Computed values

Task: estimate the DFT (LDA) result for rock-salt CrN (space group Fm-3m) (remark: not the ground state).
Answer: electronic DOS in a window of about ±0.2 eV centered on the Fermi energy 0.928 states/eV per atom, mean carrier speed at the Fermi energy 3.161 10⁵ m/s, electron spin polarization in an energy window around E_F 22.67 % and maximum local spin moment 1.316 μ_B
When it is measured, the ordered moment is 2.4 μB (for Cr, in the orthorhombic phase below the Néel point, by neutron diffraction).

Q: What does rVV10 give for DySnPBr (space group R3m)?
A: The total magnetic moment per atom is 1.06 Bohr magnetons per atom.

Task: estimate the MACE-MPA-0+D3(BJ) (machine-learned potential) result for rhombohedral Li7Ag2N3 (space group R-3m).
Answer: E_f -0.34 eV atom⁻¹

Task: estimate the DFT-r2SCAN result for HfZr2TiO8 (space group C222) (+3% biaxial strain in the (001) plane).
Answer: strain energy 13.87 meV atom⁻¹ and direction-averaged in-plane stress σ_ip (positive for tension) 5.655 GPa

Task: estimate the DFT-PBE result for In2Ga2Se3Te (space group Cm) (+3% biaxial strain in the (100) plane, other dimensions held).
Answer: calculated energy gap 0.16 eV

Task: estimate the HSEsol result for KSc2TaO6 (space group P4mm).
Answer: calculated energy gap 3.50 eV

Task: estimate the DFT-PBE result for YRh3C (space group Pm-3m) (-1.5% uniaxial strain along [111]).
Answer: softest optical mode frequency at q = 0 (negative if unstable) 93.36 cm^-1

Q: What does HSE06@PBE give for rhombohedral K4InTaCl12 (space group R-3m) ((0001) in-plane biaxial strain of -3%)?
A: The calculated direct gap E_g,dir is 2.940 eV.

Task: estimate the EAM (force field) result for tetragonal Fe2CoPd (space group P4/mmm) ((001) in-plane biaxial strain of -1%).
Answer: strain energy 0.268 meV atom⁻¹ and direction-averaged in-plane stress σ_ip (positive for tension) -0.399 GPa

Q: What does SevenNet-0 (machine-learned potential) give for monoclinic ordered Hf0.5Ti0.5Si0.5Ge0.5 (space group Pm)?
A: The volume per atom is 16.7 Å³ per atom.

Q: What does r²SCAN+D3(BJ) give for trigonal CsCu3S2 (space group P-3m1) (-3% uniaxial strain parallel to [1-100]) (remark: doubtful)?
A: The conduction-band effective mass is 0.47 m0.

Q: What does DFT-PBEsol give for Cd2HgZnTe4 (space group Cm)?
A: The volume per atom is 30.6 Å³ per atom.

Task: estimate the HSE06@PBE result for triclinic AgHZnP2O7 (space group P-1) (lattice parameters set to NaHZnP2O7 values).
Answer: calculated direct gap E_g,dir 4.601 eV

Q: What does DFT-PBEsol give for tetragonal Ba2NbTiO6 (space group P4/mmm) ((110) in-plane biaxial strain of +1%)?
A: The unit-cell parameter a is 4.045 Å, the unit cell dimension c is 8.147 Å, the mass density is 6.372 g/cm3, the average nearest-neighbour interatomic distance is 2.182 Å, the shortest Ti–X distance (X in the first shell) is 2.022 Å and the largest Ti–ligand distance in the first coordination shell is 2.042 Å.

Q: What does r²SCAN+rVV10 give for orthorhombic CsFeS2 (space group Immm) (remark: doubtful)?
A: The conduction-band effective mass is 4.64 m0.

Task: estimate the DFT-PBEsol result for orthorhombic PdAuAg2 (space group Pmm2) ((001) in-plane biaxial strain of -3%).
Answer: direction-averaged in-plane stress σ_ip (positive for tension) -7.255 GPa